Simulation summary

tetragonal Ni2NdSi2 [I4/mmm] by GGA-PBEsol → shear modulus μ 74 GPa, tensile modulus 189 GPa
rhombohedral GeSiTe3 [R3m] by r²SCAN+rVV10 → shear modulus μ 13 GPa, tensile modulus 35 GPa
SrAg2SiSe4 [Ama2] by r²SCAN → shear modulus μ 16 GPa, tensile modulus 43 GPa
delafossite CuSmO2 by r²SCAN+U → shear modulus μ 31 GPa, tensile modulus 86 GPa
trigonal Be5ZnTe6 [P3m1] by r²SCAN → shear modulus μ 38 GPa, tensile modulus 94 GPa
c-BAs by r²SCAN → shear modulus μ 137 GPa, tensile modulus 310 GPa; vs experiment: shear modulus = 128 GPa (zinc blende, single crystal, from measured elastic constants), Young's modulus = 388 GPa (cubic, single crystal)
trigonal Al2Ni2Mg2O9 [P-3c1] by r²SCAN → shear modulus μ 122 GPa, tensile modulus 308 GPa
Ti2Sn6Ge2O5 [P21] by r²SCAN → shear modulus μ 35 GPa, tensile modulus 86 GPa
monoclinic ScBiSe3 [P21/m] by r²SCAN+rVV10 → shear modulus μ 20 GPa, tensile modulus 50 GPa
orthorhombic Cs2Se2S [Pmc21] by r²SCAN → shear modulus μ 7 GPa, tensile modulus 17 GPa
monoclinic Ti5Li2N7 [C2/m] by r²SCAN → shear modulus μ 175 GPa, tensile modulus 420 GPa
rhombohedral BiSiSe2 [R-3m] by r²SCAN+rVV10 → shear modulus μ 14 GPa, tensile modulus 39 GPa
Fe5IrB2 [Amm2] by r²SCAN → shear modulus μ 118 GPa, tensile modulus 300 GPa
tetragonal Hg5CuCsAs4Se12 [I-4] by r²SCAN+rVV10 → shear modulus μ 12 GPa, tensile modulus 31 GPa
trigonal NiCo2Zr2YSb3 [P3m1] by r²SCAN → shear modulus μ 77 GPa, tensile modulus 191 GPa
AlF3 [Im-3] by r²SCAN → shear modulus μ 71 GPa, tensile modulus 148 GPa
rhombohedral TiMgSc2B4N2 [R3m] by r²SCAN → shear modulus μ 165 GPa, tensile modulus 387 GPa
orthorhombic MgGeN2 [Pna21] by r²SCAN → shear modulus μ 92 GPa, tensile modulus 232 GPa
tetragonal Al3Be17Co4 [P-4m2] by r²SCAN → shear modulus μ 158 GPa, tensile modulus 356 GPa
monoclinic Cd2SbAs [P21/c] by r²SCAN+rVV10 → shear modulus μ 23 GPa, tensile modulus 61 GPa
LiTaN2 [I-42d] by r²SCAN → shear modulus μ 46 GPa, tensile modulus 117 GPa
trigonal Sc4Ca3Li2O8 [P-3m1] by r²SCAN → shear modulus μ 93 GPa, tensile modulus 229 GPa
IrAl4 [C2/m] by r²SCAN → shear modulus μ 68 GPa, tensile modulus 173 GPa
GaSbO4 [P-421m] by r²SCAN+rVV10 → shear modulus μ 111 GPa, tensile modulus 286 GPa